First-principles data

Within HSE06+BSE, CO$_2$ (carbon dioxide) (C2) (-3% biaxial strain in the (001) plane) is found to have an exciton binding energy (lowest direct state) of 1.779 eV, a spectral position of the lowest-energy bright exciton of 8.396 eV and a BSE refractive index at 589 nm of 1.707. Experiment gives unstrained CO2 (cubic) a refractive index of 1.4 (at 589 nm, solid CO2).
AlSiO$_3$ (P$\bar{3}$1m) was studied in HSE06+BSE, where its exciton binding energy (lowest direct state) equals 1.004 eV, its spectral position of the lowest-energy bright exciton equals 4.582 eV and its BSE refractive index at 589 nm equals 1.877.
Mg3ZnO4 (Pmmm) was studied in HSE06+BSE, where its exciton binding energy (lowest direct state) equals 0.616 eV and its BSE refractive index at 589 nm equals 1.871.
Si$_2$N$_2$O (disilicon dinitride oxide) (Cc) was studied in HSE06+BSE, where its exciton binding energy (lowest direct state) equals 0.574 eV, its spectral position of the lowest-energy bright exciton equals 6.247 eV and its BSE refractive index at 589 nm equals 1.933. As measured, Si2N2O (Cmc21) has a refractive index of 1.855 (at 589 nm, middle principal value).
Ba2SrAs2O8 (R-3m) was studied in HSE06+BSE, where its exciton binding energy (lowest direct state) equals 1.012 eV and its BSE refractive index at 589 nm equals 1.899.
Mg$_5$ZnO$_6$ (P$\bar{6}$m2) (+1% biaxial strain in the (11-20) plane) was studied in HSE06+BSE, where its exciton binding energy (lowest direct state) equals 0.788 eV, its spectral position of the lowest-energy bright exciton equals 3.724 eV and its BSE refractive index at 589 nm equals 1.779.
K$_2$HfTeO$_6$ (Fm$\bar{3}$m) (-1.2% uniaxial strain along [001]) was studied in HSE06+BSE, where its exciton binding energy (lowest direct state) equals 0.634 eV and its BSE refractive index at 589 nm equals 2.019.
SrCaMo$_2$O$_8$ (I$\bar{4}$) was studied in G0W0+BSE, where its exciton binding energy (lowest direct state) equals 1.628 eV, its spectral position of the lowest-energy bright exciton equals 4.514 eV and its BSE refractive index at 589 nm equals 2.003.
CsLi$_2$F$_3$ (I4/mmm) was studied in HSE06+BSE, where its exciton binding energy (lowest direct state) equals 1.441 eV, its spectral position of the lowest-energy bright exciton equals 8.112 eV and its BSE refractive index at 589 nm equals 1.611.
Within G0W0+BSE, Cs$_2$LiAlCl$_6$ (Fm$\bar{3}$m) (at 1 GPa) is found to have an exciton binding energy (lowest direct state) of 0.817 eV and a BSE refractive index at 589 nm of 1.780.
Within HSE06+BSE, Sr$_2$ScSbO$_6$ (Fm$\bar{3}$m) is found to have an exciton binding energy (lowest direct state) of 0.538 eV and a BSE refractive index at 589 nm of 2.058.
YHfNbO$_6$ (P$\bar{3}$1c) was studied in HSE06+BSE, where its exciton binding energy (lowest direct state) equals 1.101 eV, its spectral position of the lowest-energy bright exciton equals 4.266 eV and its BSE refractive index at 589 nm equals 2.155.
Ca2ZnO3 (Immm) was studied in G0W0+BSE, where its exciton binding energy (lowest direct state) equals 0.542 eV and its BSE refractive index at 589 nm equals 2.047.
MgP$_2$O$_6$ (magnesium metaphosphate) (P$\bar{3}$1m) (on the lattice of MgAs2O6) was studied in HSE06+BSE, where its exciton binding energy (lowest direct state) equals 0.588 eV, its spectral position of the lowest-energy bright exciton equals 5.448 eV and its BSE refractive index at 589 nm equals 1.807. Experimentally, unstrained MgP2O6 (amorphous) has a refractive index of 1.4974 (at 546.1 nm).
Within HSE06+BSE, CClF$_3$ (R-13) (Cmc2$_1$) (at 8 GPa) is found to have an exciton binding energy (lowest direct state) of 3.298 eV, a spectral position of the lowest-energy bright exciton of 7.325 eV and a BSE refractive index at 589 nm of 1.638.
ThNF (thorium nitride fluoride) (R$\bar{3}$m) (+2.25% biaxial strain in the (0001) plane, other dimensions held) was studied in HSE06+BSE (remark: doubtful), where its exciton binding energy (lowest direct state) equals 0.546 eV and its BSE refractive index at 589 nm equals 2.337.
ScAlO$_3$ (scandium orthoaluminate) (P2$_1$/m) was studied in HSE06+BSE, where its exciton binding energy (lowest direct state) equals 1.337 eV, its spectral position of the lowest-energy bright exciton equals 5.700 eV and its BSE refractive index at 589 nm equals 1.925.
Within G0W0+BSE, BaMnWO$_6$ (P312) is found to have an exciton binding energy (lowest direct state) of 1.427 eV and a spectral position of the lowest-energy bright exciton of 2.352 eV.
Within G0W0+BSE, IO$_2$F (iodine dioxide fluoride) (Cc) (+3% biaxial strain in the (010) plane) is found to have an exciton binding energy (lowest direct state) of 0.891 eV, a spectral position of the lowest-energy bright exciton of 3.326 eV and a BSE refractive index at 589 nm of 2.201.
Within HSE06+BSE, Ba3SrNb2O9 (P-3m1) (+1.2% biaxial strain in the (0001) plane) is found to have an exciton binding energy (lowest direct state) of 0.709 eV, a spectral position of the lowest-energy bright exciton of 3.884 eV and a BSE refractive index at 589 nm of 2.211.
KAuF$_6$ (potassium hexafluoroaurate(V)) (R$\bar{3}$) was studied in HSE06+BSE, where its exciton binding energy (lowest direct state) equals 4.151 eV and its spectral position of the lowest-energy bright exciton equals 3.182 eV.
low cristobalite (silicon dioxide) (+1% biaxial strain in the (110) plane) was studied in HSE06+BSE, where its exciton binding energy (lowest direct state) equals 1.342 eV and its BSE refractive index at 589 nm equals 1.540. Measurements on unstrained SiO2 (low-cristobalite, P41212) find a refractive index of 1.487 (at 589 nm, 298 K, synthetic, mean index, white light, immersion). Measurements on unstrained SiO2 (α-quartz, P3121) find an exciton binding energy of 0.6 eV (single crystal, approximate, absorption edge minus first exciton peak).
Within HSE06+BSE, Ca3MgC4N8 (R-3m) is found to have an exciton binding energy (lowest direct state) of 0.952 eV and a BSE refractive index at 589 nm of 1.926.
TiGeO$_4$ (I4$_1$/a) was studied in HSE06+BSE, where its exciton binding energy (lowest direct state) equals 0.460 eV, its spectral position of the lowest-energy bright exciton equals 3.932 eV and its BSE refractive index at 589 nm equals 2.528.